Simulation summary

As measured, unstrained Na9Sn4 (Cmcm) has a volume of 28.99 Å³/atom (diffraction). At the PBEsol level, Na9Sn4 (space group Cmcm) (+2% biaxial strain in the (001) plane) shows a volume of 28.8 Å³ per atom.